First-principles data

Crystal & Symmetry & Case & Theory & Remark & Result & measured \\
\hline
CSc$_{2}$SiY & P4/mmm, #123 & - & LAK & - & N(E) within ~0.2 eV of E$_{F}$ 0.447 states/eV per atom & - \\
FeNi$_{4}$Pd & C2/m, #12 & - & DFT-PBEsol & - & lattice constant a 7.965 Å; lattice parameter b 3.534 Å; c 5.079 Å; ρ$_{calc}$ 9.738 g/cm3; average nearest-neighbor distance ⟨d$_{NN}$⟩ 2.470 Å; β angle of the conventional unit cell 108.7 ° & - \\
wurtzite SZn & - & +3% biaxial strain in the (11-20) plane & DFT-r2SCAN & - & conduction-band effective mass 0.19 m_e & unstrained SZn (P63mc): electron mass = 0.28 m_e (experimental value quoted from Madelung's 1992 compilation) \\
Ge$_{3}$STe$_{2}$ & Cm, #8 & - & HISS & - & conduction-band effective mass 0.21 m_e & - \\
CoIr$_{4}$Zr$_{5}$ & P4/mmm, #123 & - & DFT-PBEsol & - & magnetization M 0.05 μB per atom & - \\
Au$_{6}$PbSr$_{2}$ & Fm$\bar{3}$m, #225 & - & DFT-HSE06 & doubtful: it includes the strain energy of another functional's geometry & E$_{form}$ -0.41 eV per atom & - \\
BrPPbSr & R3m, #160 & on the lattice of BaSrPBr & DFT-PBEsol & - & Hill shear modulus 10.62 GPa; polycrystalline Young's modulus (Hill) 25.33 GPa; elastic tensor component C$_{11}$ 41.46 GPa; elastic tensor component C$_{12}$ 9.34 GPa; elastic tensor component C$_{13}$ 6.26 GPa & - \\
Ga$_{2}$Se$_{7}$Si$_{2}$ & C2/m, #12 & - & GW (G₀W₀@HSE06) & - & calculated electronic band gap 0.97 eV & - \\
CsHfSb & P4/nmm, #129 & - & DFT-PBEsol & - & N(E) within ~0.2 eV of E$_{F}$ 1.060 states/eV per atom & - \\
MgO$_{3}$Zn$_{2}$ & P$\bar{3}$m1, #164 & - & vdW-DF-cx & - & E$_{form}$ -2.05 eV per atom & - \\
CoCu2Al4 & R-3m & - & DFT-r2SCAN & - & magnetization M 0.14 μB per atom & - \\
AgNi$_{3}$ & I4/mmm, #139 & - & DFT-r2SCAN & - & cell volume per atom 12.1 Å3/atom & - \\
RbIBr2 & R-3m & - & DFT-HSE06 & - & conduction-band effective mass 0.77 m_e & - \\
AlS & P$\bar{3}$m1, #164 & - & r2SCAN+D3(BJ) & - & elastic tensor component C$_{33}$ 33.20 GPa; elastic tensor component C$_{44}$ 7.87 GPa; Poisson's ratio (Hill) 0.258 & - \\
Ba2AgNiSb2 & P-6m2 & - & DFT-r2SCAN & - & magnetization M 0.05 μB per atom & - \\
Cd$_{3}$SeTe$_{4}$Zn$_{2}$ & Cm, #8 & at 6 GPa & revM06 & - & calculated electronic band gap 3.33 eV & - \\
V2Se & P4/nmm & +1.6% uniaxial strain along [001] & DFT (LDA) & - & N(E) within ~0.2 eV of E$_{F}$ 0.859 states/eV per atom & - \\
YInN2 & C2/m & - & DFT-r2SCAN & - & average In-site bond length (6 nearest neighbors) 2.383 Å & - \\
Fe9Al2Zn & P-3m1 & - & DFT-PBEsol & - & N(E) within ~0.4 eV of E$_{F}$ 0.799 states/eV per atom; spin polarization ratio near the Fermi energy -9.71 %; Hill shear modulus 54.52 GPa; polycrystalline Young's modulus (Hill) 147.8 GPa; elastic tensor component C$_{11}$ 314.5 GPa; elastic tensor component C$_{12}$ 120.8 GPa & - \\
LaCo2GeSb & P4/nmm & - & DFT-r2SCAN & - & N(E) within ~0.2 eV of E$_{F}$ 0.823 states/eV per atom; spin polarization ratio near the Fermi energy -17.80 %; maximum site-projected spin moment 1.227 μB & - \\
Al$_{2}$In & P$\bar{3}$m1, #164 & -1% biaxial strain in the (0001) plane & DFT-r2SCAN & without LO-TO splitting & highest optical phonon frequency at Γ 269 cm-1 & - \\
H$_{4}$NiRb$_{2}$ & I4/mmm, #139 & - & RPA@r2SCAN & - & E$_{form}$ -0.20 eV per atom & - \\
GaNi$_{9}$Sc$_{2}$ & P4/mmm, #123 & -1.2% biaxial strain in the (001) plane & DFT-PBEsol & - & magnetization M 0.12 μB per atom & - \\
BaCaGaO$_{6}$Ru & F$\bar{4}$3m, #216 & - & SevenNet-l3i5 (machine-learned potential) & not the ground state & cell volume per atom 12.6 Å3/atom & - \\
Be2Cl3I & Cm & - & DFT (LDA) & - & calculated smallest direct gap 5.452 eV & - \\
B$_{2}$Ir$_{3}$ & Imma, #74 & - & DFT-PBEsol & - & E$_{form}$ -0.20 eV per atom & - \\
Co$_{4}$Hf$_{3}$V & P4/mmm, #123 & - & DFT-PBEsol & - & longitudinal sound velocity v$_{l}$ (polycrystalline) 4.370 km/s; speed of sound (shear waves, polycrystal) 2.016 km/s; elastic-constant Debye temperature T$_{D}$ 278.6 K & - \\
La$_{2}$O$_{6}$SnSr & R$\bar{3}$, #148 & - & DFT-PBEsol & - & conduction-band effective mass 0.48 m_e & - \\
AgTi$_{3}$ & Pm$\bar{3}$m, #221 & - & DFT-r2SCAN & - & cell volume per atom 17.0 Å3/atom & AgTi3 (P4/mmm): volume = 17.31 Å³/atom (diffraction) \\
AgInSeTe & P2/m, #10 & - & PET-MAD-S 1.6 (machine-learned potential) & - & lowest q = 0 optical phonon frequency ν$_{opt}$ (minus sign if imaginary) -25.56 cm-1 & - \\
AgHgIS & Pmma, #51 & +0.8% biaxial strain in the (001) plane & WC & - & conduction-band effective mass 0.24 m_e & - \\
CoIn$_{2}$Sn & P6$_{3}$/mmc, #194 & - & DFT-r2SCAN & - & calculated electronic band gap 0.00 eV & - \\